Simulation summary

compound & symmetry & case & theory & remark & result & expt. \\
\hline
hcp Cd & - & - & r2SCAN & doubtful & N(E) within ~0.2 eV of E$_{F}$ 0.213 states/eV per atom & - \\
CsCl-type MgRh & Pm-3m & - & r2SCAN & - & N(E) within ~0.2 eV of E$_{F}$ 0.489 states/eV per atom; average v$_{F}$ 7.413 10⁵ m/s; Drude plasma energy ħω_p averaged over directions 7.207 eV; directionally averaged resistivity–mean free path product 7.725 10⁻¹⁶ Ω m² & - \\
intermetallic TaNb$_{2}$ & Fd-3m, no. 227 & lattice parameters set to TaV$_{2}$ values & r2SCAN & - & N(E) within ~0.2 eV of E$_{F}$ 0.480 states/eV per atom; Drude plasma energy ħω_p averaged over directions 5.216 eV; directionally averaged resistivity–mean free path product 12.14 10⁻¹⁶ Ω m² & - \\
rocksalt InSe & Fm-3m, no. 225 & - & PBEsol & - & N(E) within ~0.2 eV of E$_{F}$ 0.480 states/eV per atom; average v$_{F}$ 8.798 10⁵ m/s; Drude plasma energy ħω_p averaged over directions 6.787 eV; directionally averaged resistivity–mean free path product 10.52 10⁻¹⁶ Ω m² & - \\
TaRhCo2 & P4/mmm & - & PBEsol & - & N(E) within ~0.2 eV of E$_{F}$ 0.855 states/eV per atom; average v$_{F}$ 3.047 10⁵ m/s; shear modulus (VRH average) 152.6 GPa; Hill-averaged Young's modulus 387.0 GPa; c$_{11}$ 427.9 GPa; c$_{12}$ 223.1 GPa & - \\
osmium boride OsB$_{2}$ & P6$_{3}$/mmc, no. 194 & - & PBEsol & - & N(E) within ~0.2 eV of E$_{F}$ 0.323 states/eV per atom; shear modulus (VRH average) 193.6 GPa; Hill-averaged Young's modulus 489.2 GPa; c$_{11}$ 485.9 GPa; c$_{12}$ 188.2 GPa; c$_{13}$ 248.6 GPa & OsB2 (Pmmn): Young's modulus 410 GPa (polycrystal, nanoindentation) \\
rocksalt CHf & Fm-3m, no. 225 & under biaxial strain of -1% in the (001) plane & r2SCAN & - & N(E) within ~0.2 eV of E$_{F}$ 0.122 states/eV per atom; E(ε) − E(0) 4.647 meV atom⁻¹; average of the two in-plane principal stresses (tension taken as positive) -6.134 GPa & - \\
intermetallic LaRhGa$_{3}$ & I4mm, no. 107 & - & PBEsol & - & N(E) within ~0.2 eV of E$_{F}$ 0.598 states/eV per atom; shear modulus (VRH average) 30.82 GPa; Hill-averaged Young's modulus 83.47 GPa; c$_{11}$ 134.2 GPa; c$_{12}$ 56.77 GPa; c$_{13}$ 85.83 GPa & - \\